Computed values

Calculations on AgSiBi2Te4 (P2/m, No. 10) (under 2 GPa) with optB88-vdW yield a theoretical band gap of 0.0 eV.
Calculations on NbPO5 (P4/nmm, No. 129) with DFT-PBEsol yield an enthalpy of formation of -2.6 eV/atom.
With DFT-PBEsol, we obtain for In5Cu2Ag (Cm, No. 8) (-0.8% (001) biaxial strain) a theoretical band gap of 0.0 eV.
Calculations on Ba2SrIn3Si3H3 (R3) with MACE-MPA-0 (machine-learned potential) yield a compression modulus of 45 GPa.
With rVV10, we obtain for C26H12F6N2S4 (P-1, No. 2) a hole effective mass m_h* harmonically averaged over directions of 5.936 m₀.
Calculations on NbPt2Ge2 (I4/mmm, No. 139) with DFT-PBEsol yield an enthalpy of formation of -0.1 eV/atom.
With SevenNet-l3i5+D3(BJ) (machine-learned potential), we obtain for C22H12N2O2S (P-1) (at 3 GPa) an atomic volume of 8 Å³/atom. When C22H12N2O2S (P-1) at ambient pressure is measured, the volume is 10.21 Å³/atom (173 K, diffraction).
With DFT-HSE06, we obtain for PbCdSSe (R3m, No. 160) a density of 5.617 g/cm^3, an average nearest-neighbor distance ⟨d_NN⟩ of 2.700 angstrom, an a of 4.293 angstrom, a cell length c of 47.86 angstrom and a mean Pb-site bond distance (CN = 4) of 2.898 angstrom.
Calculations on ordered SnSe0.25S0.75Te (Cm, No. 8) with r2SCAN+D3(BJ) yield a density of states within about 0.4 eV of the Fermi energy of 0.177 states/eV per atom.
With DFT-r2SCAN, we obtain for cubic perovskite SrSiO3 (-1% (001) biaxial strain) an average electron effective mass of 0.34 m₀.
With DFT-PBEsol, we obtain for Sn2CrHf6 (P-62m, No. 189) a density of states within about 0.2 eV of the Fermi energy of 0.857 states/eV per atom.
With DFT-HSE06, we obtain for CsScH2P2O8 (P21/c) (+4.5% uniaxial strain along [100], other dimensions held) a theoretical band gap of 6.8 eV.
With rVV10, we obtain for C14H4S12 (P-1, No. 2) (-3% (001) biaxial strain) an atomic volume of 15 Å³/atom. Measurements on unstrained C14H4S12 (P-1) find a volume of 15.67 Å³/atom (292 K, diffraction).
Calculations on InRhF6 (R-3) with N12-SX yield a theoretical band gap of 3.9 eV.
Calculations on ZnTe (P42/mnm, No. 136) (under +3% shear between [110] and [001]) with WC yield a theoretical band gap of 1.1 eV. As measured, unstrained ZnTe (F-43m) has a band gap of 2.26 eV.
Calculations on anticotunnite Mg2Ge (+0.8% (001) biaxial strain) with DFT-r2SCAN yield an a of 7.101 angstrom, a cell length b of 4.239 angstrom, a cell length c of 8.005 angstrom, a density of 3.342 g/cm^3, an average nearest-neighbor distance ⟨d_NN⟩ of 2.696 angstrom and a shortest Ge nearest-neighbour distance of 2.645 angstrom. In the lab, unstrained Mg2Ge (Fm-3m) shows a density of 3.09 g/cm³ (298 K).